Calculated properties

According to GGA-PBEsol, a neutral Sb-site vacancy (site 1 of 2) in Ga2AsSb (R3m) (periodic cell with 32 atoms) has a density of states within about 0.4 eV of the Fermi energy of 0.135 states/eV per atom.
According to r²SCAN, Li substituting for Ag in AgCu5Sn2 (Pmm2) (1 in 4) has a density of states within about 0.4 eV of the Fermi energy of 0.252 states/eV per atom.
At the DFT-LDA level, Sn4Pt4S8Te3Se5 (Cm) shows a density of states within about 0.4 eV of the Fermi energy of 0.241 states/eV per atom.
At the rVV10+SOC level, a F substitutional on N (next to 6 Nb) in TaNbN2 (P-6m2) (doped with 25% fluorine) shows a density of states within about 0.4 eV of the Fermi energy of 0.375 states/eV per atom.
According to rev-vdW-DF2, Ti3MoN2 (C2) has a density of states within about 0.4 eV of the Fermi energy of 0.716 states/eV per atom.
According to GGA-PBEsol, B2 RuAl has a density of states within about 0.4 eV of the Fermi energy of 0.749 states/eV per atom, a G_VRH of 114.4 GPa, a Young's modulus (Voigt–Reuss–Hill average) of 292.5 GPa, an elastic stiffness c11 of 337.6 GPa, an elastic stiffness c12 of 161.2 GPa and an elastic stiffness c44 of 136.1 GPa. Experimentally, RuAl (Pm-3m) has a shear modulus of 106 GPa (polycrystal, experimental column of Table 8) and a Young's modulus of 271 GPa (polycrystal, experimental column of Table 8).
At the r²SCAN level, InBP2 (R3m) shows a density of states within about 0.4 eV of the Fermi energy of 0.058 states/eV per atom.
According to GGA-PBEsol, a neutral Pb-site vacancy in SrCa6Pb (P4/mmm) (periodic cell with 32 atoms) has a density of states within about 0.4 eV of the Fermi energy of 0.979 states/eV per atom.
At the revPBE level, a neutral S-site vacancy (site 1 of 4) in NbW3S8 (Pmm2) (periodic cell with 24 atoms) (remark: doubtful) shows a density of states within about 0.4 eV of the Fermi energy of 0.268 states/eV per atom.
At the DFT-LDA level, a neutral Cu vacancy in Cu (Fm-3m) (27-atom cell) shows a density of states within about 0.4 eV of the Fermi energy of 0.298 states/eV per atom.
According to GGA-PBE, a Cd substitutional on In in InGaTe2 (R-3m) (on 1 of 13 sublattice sites) has a density of states within about 0.4 eV of the Fermi energy of 0.397 states/eV per atom.
According to GGA-PBE, a Hg substitutional on In in AuInSeTe (R3m) (on 1 of 7 sublattice sites) (remark: doubtful) has a density of states within about 0.4 eV of the Fermi energy of 0.240 states/eV per atom.
According to r²SCAN, Ru5Pt3 (Pmm2) has a density of states within about 0.4 eV of the Fermi energy of 1.103 states/eV per atom.
At the GGA-PBEsol level, a neutral Zr vacancy (11-fold site) in B82-Zr2Al (P63/mmc) (36-atom cell) shows a density of states within about 0.4 eV of the Fermi energy of 0.973 states/eV per atom.
At the GGA-PBEsol level, a neutral Ru-on-Ta antisite in TiTaRu2 (P4/mmm) (32-atom cell) shows a density of states within about 0.4 eV of the Fermi energy of 0.576 states/eV per atom.
At the r2SCAN+rVV10 level, a Nb substitutional on Zr (site 2 of 3) in HfZr2N3 (P-3m1) (doped with 25% niobium) shows a density of states within about 0.4 eV of the Fermi energy of 0.318 states/eV per atom.
According to GGA-PBE, a neutral N interstitial in rock-salt TiN (Fm-3m) (32-atom cell) has a density of states within about 0.4 eV of the Fermi energy of 0.404 states/eV per atom.
At the GGA-PBEsol level, a Pb substitutional on Hf (site 1 of 4) in Hf4ZrNbN6 (P3m1) (doped with 25% lead) shows a density of states within about 0.4 eV of the Fermi energy of 0.290 states/eV per atom.
According to r2SCAN+D3(BJ), ThAu2Al2 (Cmme) has a density of states within about 0.4 eV of the Fermi energy of 0.371 states/eV per atom.
At the GGA-PBE level, an Al substitutional on Si (next to 4 C) in Si2CGe (R3m) (on 1 of 16 sublattice sites) shows a density of states within about 0.4 eV of the Fermi energy of 0.157 states/eV per atom.
At the GGA-PBE level, a Si substitutional on P (next to 4 Nb and 2 Ta) in Ta2Nb2AsP3 (C2) (doped with 8.33% silicon) shows a density of states within about 0.4 eV of the Fermi energy of 0.259 states/eV per atom.
At the GGA-PBE level, a neutral native Mg interstitial in Ba4Mg2In2Si3Ge (Fmm2) (periodic cell with 24 atoms) shows a density of states within about 0.4 eV of the Fermi energy of 0.354 states/eV per atom.
According to r²SCAN, a neutral Ta-site vacancy in C15 TaV2 (Fd-3m) (periodic cell with 24 atoms) (remark: doubtful) has a density of states within about 0.4 eV of the Fermi energy of 1.121 states/eV per atom.
At the GGA-PBE level, rhombohedral Sb ((0001) biaxial strain, ε∥ = -2%) shows a density of states within about 0.4 eV of the Fermi energy of 0.275 states/eV per atom.
According to GFN1-xTB (tight binding), a neutral native Nb interstitial in NbW2MoSe8 (Pmm2) (periodic cell with 24 atoms) (remark: doubtful: the cells may differ in a second way, such as a distortion that only some of them made, so their differences needn't come from the stated change) has a density of states within about 0.4 eV of the Fermi energy of 0.542 states/eV per atom.
At the r²SCAN level, a Ge substitutional on Al (site 3 of 3) in ZrAl3 (C2/m) (on 1 of 24 sublattice sites) shows a density of states within about 0.4 eV of the Fermi energy of 0.252 states/eV per atom.
According to TPSS, In substituting for Cd in SnCdSe2 (P4/mmm) (1 in 8) has a density of states within about 0.4 eV of the Fermi energy of 0.206 states/eV per atom.
According to GGA-PBE, TaMoN2 (P-6m2) has a density of states within about 0.4 eV of the Fermi energy of 0.427 states/eV per atom.
At the DFT-LDA level, Ti2VS4Se2 (P3m1) shows a density of states within about 0.4 eV of the Fermi energy of 0.437 states/eV per atom, a spin polarization near EF of 21.97 % and a maximum local spin moment of 1.021 μB.
According to GGA-PBEsol, a (10-10)-oriented surface of WN (P6_3/mmc) (9.8 Å thick film) has a density of states within about 0.4 eV of the Fermi energy of 0.466 states/eV per atom.
According to r²SCAN, Pt3PdGe2Si2 (Pm) has a density of states within about 0.4 eV of the Fermi energy of 0.255 states/eV per atom.
According to r²SCAN, In2NAs (P3m1) has a density of states within about 0.4 eV of the Fermi energy of 0.150 states/eV per atom.